First-principles data

Within PET-OMat-S (machine-learned potential), FeNiCu$_{2}$ (space group P4mm, no. 99) is found to have a cell volume per atom of 11.5 Å³ per atom. Within HISS, Tl2SCl6 (space group Immm) is found to have a cell volume per atom of 26.5 Å³ per atom. CaZnGa2Al (space group I-4m2) was studied in DFT-r2SCAN, where its cell volume per atom equals 19.1 Å³ per atom. Measurements on Ga2Se3 (Cc) find a volume of 24.56 Å³/atom (diffraction). Within PET-OMAD-S (machine-learned potential), monoclinic digallium triselenide is found to have a cell volume per atom of 24.5 Å³ per atom. Within HISS, YAlF$_{6}$ (space group Fm$\bar{3}$m, no. 225) (+1.5% biaxial strain in the (001) plane) is found to have a cell volume per atom of 16.1 Å³ per atom. CaSn$_{2}$ (space group Cmcm, no. 63) was studied in DFT (LDA), where its cell volume per atom equals 25.8 Å³ per atom. Within MS1, YIrRh$_{2}$C (space group P4/mmm, no. 123) is found to have a cell volume per atom of 14.4 Å³ per atom. Within DFT-r2SCAN, Ti$_{4}$RuPd (space group P4/mmm, no. 123) is found to have a cell volume per atom of 15.5 Å³ per atom. Hf2RuAu (space group Fm-3m) was studied in DFT (LDA), where its cell volume per atom equals 17.4 Å³ per atom. Measurements on unstrained HfB2 (P6/mmm) find a volume of 9.90 Å³/atom (diffraction). Within DFT-r2SCAN, AlB2-type hafnium diboride (space group P6/mmm, no. 191) (+2% uniaxial strain along [1-100]) is found to have a cell volume per atom of 10.0 Å³ per atom. Within TM, Hf$_{2}$PtPd (space group Cmmm, no. 65) is found to have a cell volume per atom of 17.8 Å³ per atom. Within BEEF-vdW, Mg3ZnZr4Bi4 (space group I4mm) is found to have a cell volume per atom of 24.8 Å³ per atom. Within PET-OMat-S (machine-learned potential), Y$_{2}$Mn$_{2}$CSi$_{2}$ (space group C2/m, no. 12) (at 1.5 GPa) is found to have a cell volume per atom of 15.6 Å³ per atom. Within DFT-PBEsol, Pb$_{2}$SiC$_{3}$ (space group P3m1, no. 156) is found to have a cell volume per atom of 15.9 Å³ per atom. TaNbVW (space group F$\bar{4}$3m, no. 216) was studied in DFT (LDA), where its cell volume per atom equals 15.5 Å³ per atom. Al3P2As (space group C222) was studied in r²SCAN+SOC, where its cell volume per atom equals 21.3 Å³ per atom. Ag$_{2}$InAlSe$_{4}$ (space group I$\bar{4}$, no. 82) was studied in DFT-r2SCAN, where its cell volume per atom equals 26.3 Å³ per atom. Within HISS, NbHfCN (space group I-4m2) is found to have a cell volume per atom of 11.3 Å³ per atom. Within PET-OMAD-S (machine-learned potential), lithium aluminum disulfide (space group P$\bar{3}$m1, no. 164) is found to have a cell volume per atom of 15.6 Å³ per atom. Within PET-OMat-S (machine-learned potential), Ag4Pb2S2Te3Se (space group P1) is found to have a cell volume per atom of 31.2 Å³ per atom. CuBC4N4 (space group P-43m) (-2.4% biaxial strain in the (001) plane) was studied in PET-MAD-S 1.6 (machine-learned potential), where its cell volume per atom equals 15.5 Å³ per atom. Zn$_{4}$S$_{3}$Se (space group P$\bar{4}$m2, no. 115) (at 16 GPa) was studied in BLYP+U, where its cell volume per atom equals 17.8 Å³ per atom. Within DFT-HSE06, ZrAuGa (space group P6$_{3}$mc, no. 186) is found to have a cell volume per atom of 18.5 Å³ per atom. Within PET-OMAD-S (machine-learned potential), InGa$_{3}$AsBi$_{3}$ (space group R3m, no. 160) is found to have a cell volume per atom of 30.8 Å³ per atom.